{"compound": "Cu₂HgBr₃I", "space_group": "No. 1", "system": "neutral vacancy on the Cu sublattice (site 1 of 2), 35-atom supercell", "method": "rev-vdW-DF2", "theoretical largest spacing between adjacent energy levels near the Fermi level [eV]": 0.447, "theoretical energy gap between occupied and unoccupied states [eV]": 0.000}
{"compound": "Sn₆SSe₅", "space_group": "No. 12", "system": "(010) surface plane, 6.3 Å thick film", "method": "DFT (LDA)", "workfunction [eV]": 4.53}
{"compound": "Au₃Ag₁₂Cu", "space_group": "No. 123", "system": "Pb-on-Ag substitution (site 1 of 5), substituted fraction x = 1/24", "method": "PBEsol+D3(BJ)", "remark": "doubtful: it includes the strain energy of another functional's geometry", "substitutional energy [eV]": 0.36}
{"compound": "Sc₄TiSb₅", "system": "(001)-cut slab, approximately 14 Å thick, {100} in cubic notation, with yttrium replacing the outermost scandium", "method": "DFT (PBEsol)", "average DOS within approximately ±0.2 eV of the Fermi level [states/eV per atom]": 0.405}
{"compound": "ordered Ga₀.₆₂₅Al₀.₃₇₅As", "space_group": "No. 1", "system": "neutral vacancy on the Ga sublattice (site 4 of 5), vs. pure elements, 32 atoms/cell", "method": "DFT (PBEsol)", "remark": "doubtful", "formation energy [eV]": 3.23}
{"compound": "Hf₃Si₃N₈", "space_group": "No. 5", "system": "Ga-on-Si substitution (site 2 of 2), substituted fraction x = 1/6", "method": "LAK", "M_tot per cell [μB]": 1, "largest atomic spin magnetic moment [μB]": 0.206}
{"compound": "CaNiPt₃O₈", "space_group": "No. 166", "system": "neutral vacancy on the O sublattice (next to 1 Ni and 2 Pt), vs. pure elements, 26 atoms/cell", "method": "DFT (PBEsol)", "formation energy [eV]": 2.59}
{"compound": "MgIn₂SiO₆", "space_group": "No. 87", "method": "rMS-RPBEl", "formation energy [eV atom⁻¹]": -1.79}
{"compound": "orthorhombic AgCNS", "experiment": "a = 7.043, b = 11.219, c = 4.083 Å (diffraction, on the paper's own axes)", "method": "DFT (r2SCAN)", "lattice parameter a [Å]": 6.941, "length of lattice vector b [Å]": 11.26, "lattice parameter c [Å]": 4.148}
{"compound": "Ga₂AlSb₃", "space_group": "No. 186", "system": "(101̄0) surface plane, 3.7 Å thick film", "method": "TM", "VBM depth below vacuum [eV]": 5.08}
{"compound": "Lu2O2Se", "space_group": "P63/mmc", "system": "(11-20) surface, 3.7 Å film", "method": "hybrid DFT (HSE06)", "average distance from each atom to its closest neighbor [Å]": 2.221, "geometric slab thickness excluding atomic radii [Å]": 2.535, "shortest interatomic distance d_min [Å]": 2.075}
{"compound": "Fe₂AgS₃", "space_group": "No. 64", "method": "r2SCAN+rVV10", "average DOS within approximately ±0.4 eV of the Fermi level [states/eV per atom]": 0.698}
{"compound": "Ti₄GaGe₇", "space_group": "No. 5", "system": "neutral vacancy on the Ge sublattice (site 2 of 5), vs. pure elements, 48 atoms/cell", "method": "SevenNet-0 (machine-learned potential)", "formation energy [eV]": 0.32}
{"compound": "CN", "space_group": "No. 58", "system": "Co-on-C substitution, substituted fraction x = 1/16", "method": "SCAN+rVV10", "M_tot per cell [μB]": 1, "largest atomic spin magnetic moment [μB]": 0.581}
{"compound": "FeCo₂S₄", "space_group": "No. 141", "system": "neutral vacancy on the S sublattice, vs. pure elements, 28 atoms/cell", "method": "rMS-RPBEl", "remark": "doubtful: it includes the strain energy of another functional's geometry", "formation energy [eV]": 0.45}
{"compound": "YbOs₂Si₂", "space_group": "No. 139", "system": "Ga-on-Si substitution, substituted fraction x = 1/10", "method": "DFT (r2SCAN)", "substitutional energy [eV]": 1.21}
{"compound": "Rb₂NaCrF₆", "space_group": "No. 225", "system": "(110) surface plane, 11.9 Å thick film", "method": "hybrid DFT (HSE06)", "average distance from each atom to its closest neighbor [Å]": 2.131, "geometric slab thickness excluding atomic radii [Å]": 11.42, "shortest interatomic distance d_min [Å]": 1.858}
{"compound": "Sr2AuAl", "space_group": "R3m", "system": "neutral Sr vacancy (site 2 of 2), 52-atom cell, from the pure elements", "method": "DFT (LDA)", "remark": "doubtful: it includes the strain energy of another functional's geometry", "formation energy [eV]": 2.26}
{"compound": "RhAg₈", "space_group": "No. 139", "system": "neutral vacancy on the Ag sublattice (next to 10 Ag and 2 Rh), Rh-rich limit, 27-atom supercell", "method": "r2SCAN+D3(BJ)-ATM", "remark": "doubtful: it includes the strain energy of another functional's geometry", "formation energy [eV]": 1.41}
{"compound": "CaRh₆As₄", "space_group": "No. 187", "system": "neutral vacancy on the Rh sublattice (4-fold site), vs. pure elements, 33 atoms/cell", "method": "r2SCAN+D3(BJ)-ATM", "formation energy [eV]": 0.97}
{"compound": "InGa₂Al₂P₅", "space_group": "No. 8", "system": "(010) surface plane, 5.9 Å thick film", "method": "DFT (r2SCAN)", "VBM depth below vacuum [eV]": 5.73}
{"compound": "InAlAsSb", "space_group": "No. 31", "system": "(110) surface plane, 15.0 Å thick film", "method": "DFT (LDA)", "conduction band minimum below the vacuum level [eV]": 4.16}
{"compound": "Cd₂Hg₄STe₅", "space_group": "No. 156", "system": "neutral vacancy on the Te sublattice (site 1 of 5), vs. pure elements, 36 atoms/cell", "method": "TM", "remark": "doubtful: it includes the strain energy of another functional's geometry", "formation energy [eV]": 1.21}
{"compound": "Ni2CuAl", "space_group": "I-4m2", "system": "(100) surface, 5.3 Å film", "method": "DFT (r2SCAN)", "average distance from each atom to its closest neighbor [Å]": 2.464, "geometric slab thickness excluding atomic radii [Å]": 3.492, "shortest interatomic distance d_min [Å]": 2.444}
{"compound": "MoRuGe₄", "space_group": "No. 11", "system": "(100) surface plane, 12.6 Å thick film", "method": "DFT (PBEsol)", "average DOS within approximately ±0.2 eV of the Fermi level [states/eV per atom]": 0.496}
{"compound": "Ba3Cu2O5", "space_group": "Immm", "system": "(010) surface, 6.1 Å film", "method": "HSE12s+SOC", "remark": "doubtful: this k-mesh is coarse for a metal", "VBM depth below vacuum [eV]": 3.88}
{"compound": "La2Sc2BiSb", "space_group": "I4mm", "system": "(100) surface, 6.8 Å film", "method": "DFT (PBEsol)", "average DOS within approximately ±0.2 eV of the Fermi level [states/eV per atom]": 1.567}
{"compound": "HfZr9Ga6O2", "space_group": "P1", "system": "far pair", "method": "optPBE-vdW", "average DOS within approximately ±0.4 eV of the Fermi level [states/eV per atom]": 0.617}
{"compound": "silver iron sulfide", "space_group": "No. 122", "system": "neutral S antisite on the Ag site, vs. pure elements, 40 atoms/cell", "method": "DFT (LDA)", "remark": "doubtful: it includes the strain energy of another functional's geometry", "formation energy [eV]": 0.80}
{"compound": "Mg2Zn2SnSiO8", "space_group": "C2/m", "method": "DFT (r2SCAN)", "mean Sn–neighbor distance (6 nearest neighbors) [Å]": 2.063, "mean Si–neighbor distance (6 nearest neighbors) [Å]": 1.847}
{"compound": "Fe₃Co₂Pt₄Ni", "space_group": "No. 25", "system": "(110) surface plane, 4.3 Å thick film", "method": "HSE12s", "magnetic moment per atom [μB/atom]": 1.80}
{"compound": "CuTi₂O₅", "space_group": "No. 15", "method": "HLE16", "theoretical energy gap between occupied and unoccupied states [eV]": 0.481}